Simulation summary

## IrIn₂BiO₈ (#65)
MACE-MPA-0 (machine-learned potential) results
remark: not the ground state
arithmetic mean of the Voigt and Reuss shear moduli: 58.14 GPa
modulus of elasticity (Hill average): 152.6 GPa
ν_VRH: 0.313
speed of sound (longitudinal, polycrystalline): 5.186 km s⁻¹
speed of sound (shear waves, polycrystal): 2.708 km s⁻¹
Debye temperature derived from elastic moduli: 381.2 K

## CsCo₂Se₂ (#139)
r2SCAN meta-GGA results
electronic density of states near the Fermi level (within about 0.4 eV): 0.517 states/eV per atom
near-EF spin polarization: -57.67 %
max. atomic spin moment ms: 2.237 μ_B
measured: ordered moment 0.772 μB (single crystal, for Co, 10 K, single-crystal neutron diffraction)

## Hf3Rh2Co (P4/mmm), Ir substituting for Rh, 12.5% Ir
GGA-PBEsol results
remark: doubtful
total magnetic moment per cell: 1.886 μ_B

## Zn₆Se₅Te (#157)
PET-OMAD-S (machine-learned potential) results
arithmetic mean of the Voigt and Reuss shear moduli: 26.47 GPa
modulus of elasticity (Hill average): 69.11 GPa
elastic stiffness coefficient c11: 96.43 GPa
elastic stiffness coefficient c12: 45.62 GPa
elastic stiffness coefficient c13: 33.40 GPa
elastic stiffness coefficient c33: 115.5 GPa

## NbZn₂Al (#123)
vdW-DF-cx results
electronic density of states near the Fermi level (within about 0.4 eV): 0.247 states/eV per atom

## yttrium fluoroselenide (#62), neutral H interstitial, simulation box of 24 atoms
GGA-PBEsol results
remark: doubtful: the moment doesn't fit the electron count, so bands are partly filled on this k-mesh
total magnetic moment per cell: 0.556 μ_B
max. atomic spin moment ms: 0.159 μ_B

## Rh₅In₆ (001) (#71), 20.3 Å slab
HSE06 hybrid DFT results
electronic density of states near the Fermi level (within about 0.2 eV): 0.324 states/eV per atom

## NiCu (#12)
MEAM (force field) results
volume per atom: 11.4 Å³ per atom

## Ni₅Sn (#155), neutral Ni vacancy (next to 10 Ni and 2 Sn), 24-atom supercell, Ni-rich conditions
MACE-MPA-0 (machine-learned potential) results
ΔEf: 1.07 eV

## Y₄CoAg (110) (#15), 13.5 Å slab
DFT-LDA results
vacuum work function: 3.37 eV

## ordered MgGeP₀.₅As₁.₅ (#5)
GGA-PBEsol results
bulk modulus K: 60 GPa

## zincblende magnesium selenide, substitutional Ca on the Mg site, 1/27 substitution
GGA-PBEsol results
ΔE_sub: -0.81 eV

## Sc3CoCu2 (P4/mmm), (101) surface, 9.0 Å film
GGA-PBEsol results
electronic density of states near the Fermi level (within about 0.2 eV): 0.939 states/eV per atom
near-EF spin polarization: 1.97 %
max. atomic spin moment ms: 0.231 μ_B

## Ti₃Nb₃Ge₂Si (101̄0) (#189), 11.8 Å slab
HSE12s results
calculated bandgap: 0.00 eV

## VCo2 (C2/m)
r2SCAN meta-GGA results
remark: doubtful
electronic density of states near the Fermi level (within about 0.4 eV): 0.911 states/eV per atom
near-EF spin polarization: -27.85 %
max. atomic spin moment ms: 1.527 μ_B

## Ca₅In (#123), substitutional Ag on the In site, 1/4 substitution
r²SCAN+rVV10 results
electronic density of states near the Fermi level (within about 0.4 eV): 0.900 states/eV per atom